Simulation summary

Ce2CuO4 (I4/mmm, tetragonal) | MACE-MPA-0 (machine-learned potential) | atomic volume 13.4 Å³/atom
ilmenite nickel titanium oxide (R-3, rhombohedral) | rigid-ion Morse (force field) | atomic volume 10.4 Å³/atom [experiment: volume 10.11 Å³/atom (diffraction)]
In (I4/mmm) | WC | atomic volume 25.2 Å³/atom [experiment: volume 26.14 Å³/atom (diffraction)]
BaBiF6 (R-3m, rhombohedral), pressure: 8 GPa | optB88-vdW | atomic volume 14.9 Å³/atom
chromium(III) hydride (Pm-3m, cubic) | r²SCAN (remark: doubtful) | atomic volume 5.3 Å³/atom
PoSZr (Pnma, orthorhombic), +2% uniaxial strain parallel to [100] | r2SCAN+D3(BJ) | atomic volume 28.7 Å³/atom
Ge2H4O2SSe (Pc) | rVV10 | atomic volume 14.8 Å³/atom
PdAu (R-3m), -1.5% biaxial strain in the (11-20) plane | EAM (force field) | atomic volume 15.7 Å³/atom
AcCsSe2 (P6_3/mmc, hexagonal) | r2SCAN+rVV10 | atomic volume 38.2 Å³/atom
CdMgO4Zn2 (R3m, rhombohedral), +2% biaxial strain parallel to (11-20) | r²SCAN | atomic volume 13.2 Å³/atom
Ca5MgSTe5 (Cm, monoclinic), -1.5% biaxial strain parallel to (100) | GGA-PBEsol | atomic volume 28.4 Å³/atom
In4AlPAs4 (Imm2) | GGA-PBEsol | atomic volume 26.5 Å³/atom
Ta3Pd (Pm-3n) | r²SCAN | atomic volume 17.2 Å³/atom
Ca2O4Zr (I4/mmm, tetragonal) | GGA-PBEsol | atomic volume 14.2 Å³/atom
RhAl2 (I4/mmm) | GGA-PBEsol | atomic volume 13.9 Å³/atom
MgGeO3 (P21/m), +3% uniaxial strain along [010] | rev-vdW-DF2 | atomic volume 12.5 Å³/atom [experiment: unstrained MgGeO3 (C2/c): volume 10.88 Å³/atom (293 K, diffraction)]
Al2CuTi2 (I4mm, tetragonal), +1% biaxial strain parallel to (001) | EAM (force field) | atomic volume 16.3 Å³/atom
Pb2STe (I-42d, tetragonal) | r²SCAN | atomic volume 41.5 Å³/atom
K2NiF4-type Ca2GeO4 (I4/mmm), +1.5% biaxial strain in the (001) plane | GGA-PBEsol | atomic volume 11.9 Å³/atom [experiment: unstrained Ca2GeO4 (Pnma): volume 14.46 Å³/atom (295 K, diffraction)]
μ-Co6Nb7, -1% uniaxial strain parallel to [1-100] | GGA-PBEsol | atomic volume 13.7 Å³/atom
C2N2S3 (Pnma), at 2 GPa | rVV10 | atomic volume 16.9 Å³/atom [experiment: C2N2S3 (Pnma) at ambient pressure: volume 19.37 Å³/atom (diffraction)]
Ba3Ge3Pb2SbSr3 (C2, monoclinic) | GGA-PBEsol | atomic volume 33.4 Å³/atom
N2TiZr (C2/m, monoclinic) | PET-OMat-S (machine-learned potential) | atomic volume 11.0 Å³/atom
Cd3Hg2SeTe4 (R3m) | GGA-PBEsol | atomic volume 33.2 Å³/atom